DFT-r2SCAN predicts that Ca4Zn3Cu3Al2 (space group Pm) has a mass per unit volume of 4.399 g/cc, an avg. NN distance rNN of 2.807 Å, a lattice parameter a of 5.488 Å, a unit-cell edge length b of 8.650 Å, a unit-cell edge length c of 5.491 Å and an angle between the a and c axes of the conventional cell of 119.5 deg.
DFT-PBEsol predicts that BaCaMn2O5 (space group P4/mmm) (remark: not the ground state) has an electronic density of states near the Fermi level (within about 0.4 eV) of 0.286 states/eV per atom, a spin polarization near the Fermi level of 20.37 % and a highest spin moment of any atom of 3.429 μB.
DFT-HSE06 predicts that BiTe2Y3 (100) (space group C2/m, monoclinic) (12.3 Å slab) (remark: doubtful) has an E_vac − EF of 3.16 eV.
DFT-PBEsol predicts that BCCuY (100) (space group P4/nmm, tetragonal) (3.5 Å slab) has an E_vac − EF of 3.56 eV.
PET-OMAD-S (machine-learned potential) predicts that CaCuSn (10-10) (space group P-62m, hexagonal) (19.1 Å slab) has a surface formation energy of 0.85 J m⁻².
DFT-r2SCAN gives Lu2Pt (010) (space group Pnma, orthorhombic) (9.2 Å slab) an E_vac − EF of 3.27 eV.
DFT-PBEsol gives a thin (101)-oriented layer of Ca3La4 (roughly 11 Å in thickness, a {771} face of the cubic parent, outermost calcium substituted with strontium) an avg. NN distance rNN of 3.536 Å, a thickness between the outermost atoms of 10.08 Å and a substituent–host nearest-neighbor distance in the film of 3.782 Å.
DFT (LDA) gives the (10-10) surface of Y2ZrIr3 (space group P63/mmc) (14.6 Å film) a computed energy gap of 0.00 eV.
DFT-PBEsol gives CCoFeGe2La2 (010) (space group Cm, monoclinic) (10.1 Å slab) an electronic density of states near the Fermi level (within about 0.2 eV) of 0.784 states/eV per atom.
DFT (LDA) predicts that a P_B^× center (site 5 of 6) in AsB6N3P2 (space group P3m1, trigonal) (48-atom supercell) has an electronic density of states near the Fermi level (within about 0.4 eV) of 0.102 states/eV per atom.
r2SCAN+D3(BJ)-ATM gives a V_Te^× center (4-fold site) in Ga2Te5 (space group C2/m, monoclinic) (35-atom supercell) a computed width of the largest electronic gap close to EF of 0.411 eV and a computed energy separation between the highest filled and lowest empty states of 0.000 eV. Experimentally, Ga2Te5 (I4/m) has a smallest direct gap of 1.36 eV (film, optical absorption corrected for scattering).
DFT-HSE06 predicts that a Gd_Mo center in alpha-MoO3 (space group Pnma, orthorhombic) (25% Gd doping) has a computed width of the largest electronic gap close to EF of 2.244 eV, a computed energy separation between the highest filled and lowest empty states of 2.244 eV, a total spin moment per cell of 6 μB and a highest spin moment of any atom of 6.849 μB. In experiments on undoped MoO3 (Pnma), the band gap is 2.9 eV (direct).
DFT-PBEsol gives a Te_As^× center in AsLa2Te (space group R-3m, rhombohedral) (28-atom supercell) an electronic density of states near the Fermi level (within about 0.4 eV) of 0.435 states/eV per atom.
DFT-HSE06 gives a Ga_In center in Hf6In2Ru (space group P-62m, hexagonal) (1/6 substitution) a substitution energy E_sub of -0.54 eV.
DFT-PBEsol gives Fe4Ni3Pd2Pt (110) (space group P4mm, tetragonal) (7.4 Å slab) a computed energy gap of 0.00 eV.
SCAN+rVV10 predicts that HfNb2Sn (010) (space group P2_1/m, monoclinic) (5.4 Å slab) (remark: doubtful: it includes the strain energy of another functional's geometry) has a surface formation energy of 2.26 J m⁻².